- GaAlAs2 (P-3m1): GFN1-xTB (tight binding) (remark: doubtful: it relaxed to a cell whose proportions differ from the given one's by over 8%) volume 18.3 Å³/atom
- BaSrTi2O6 (Amm2, orthorhombic), (001) biaxial strain, ε = +2.4%: rigid-ion Morse (force field) (remark: doubtful) volume 12.9 Å³/atom
- WPtSe4 (P3m1, trigonal): GFN1-xTB (tight binding) volume 18.1 Å³/atom
- Sr2RhO4 (I4/mmm, tetragonal): PET-OMat-S (machine-learned potential) volume 14.0 Å³/atom
- As (Pm-3m): r2SCAN+rVV10 volume 19.7 Å³/atom [expt.: As (R-3m): volume = 21.53 Å³/atom (diffraction)]
- Cr2HF (P-4m2, tetragonal), at a pressure of 1.5 GPa: DFT (PBE) (remark: not the ground state) volume 10.4 Å³/atom
- RhAgCd2 (Fm-3m, cubic): PET-OMat-S (machine-learned potential) volume 18.0 Å³/atom
- SbFeO2F2 (C2/c): PBE+U volume 13.9 Å³/atom [expt.: volume = 13.15 Å³/atom (293 K, diffraction)]
- Fe2Ni3 (P-3m1), -3% biaxial strain in the (0001) plane: DFT (PBE) (remark: doubtful: the run may have ended in a false, metastable or unconverged electronic or spin state) volume 10.6 Å³/atom
- ZnTe (P6422, hexagonal): DFT-LDA volume 24.0 Å³/atom [expt.: ZnTe (F-43m): volume = 28.08 Å³/atom (diffraction)]
- NaBiZr2O6 (P4/mmm, tetragonal): MACE-MPA-0+D3(BJ) (machine-learned potential) volume 14.2 Å³/atom
- WMoN2 (Pmm2, orthorhombic): DFT-LDA volume 9.8 Å³/atom
- SrY2Si2 (P4mm), +2% uniaxial strain along [001]: DFT (PBE) volume 37.0 Å³/atom
- rock-salt GeSe (Fm-3m, cubic): PW91 volume 22.7 Å³/atom [expt.: GeSe (Pnma): volume = 22.57 Å³/atom (diffraction)]
- Co3Cu (P-3m1, trigonal), (11-20) biaxial strain, ε = -0.75%: PET-OMat-S (machine-learned potential) volume 11.0 Å³/atom
- CoPdSi2 (P21, monoclinic): SevenNet-0 (machine-learned potential) volume 12.6 Å³/atom
- Ta3W2Ru5 (P4/mmm, tetragonal): DFT-LDA volume 14.9 Å³/atom
- B2NP (R3m), -2% biaxial strain in the (0001) plane: PET-MAD-S 1.6 (machine-learned potential) volume 8.5 Å³/atom
- NbC (F-43m, cubic): SevenNet-0 (machine-learned potential) volume 14.4 Å³/atom [expt.: NbC (Fm-3m): volume = 11.16 Å³/atom (diffraction)]
- FeSb2 (Pnnm, orthorhombic): SevenNet-l3i5 (machine-learned potential) volume 20.2 Å³/atom [expt.: volume = 20.32 Å³/atom (diffraction)]
- Ge4S7Se (P3m1, trigonal), (0001) biaxial strain, ε = +2%: MACE-MPA-0+D3(BJ) (machine-learned potential) volume 20.7 Å³/atom
- 2H-SiGe: DFT (PBEsol) volume 21.2 Å³/atom
- NaLiMn2S4 (Pmm2, orthorhombic), (001) biaxial strain, ε = -0.5%: DFT (PBE) (remark: not the ground state) volume 17.5 Å³/atom
- ScZnTlC2 (P-4m2), at 15 GPa: MACE-MPA-0 (machine-learned potential) volume 14.3 Å³/atom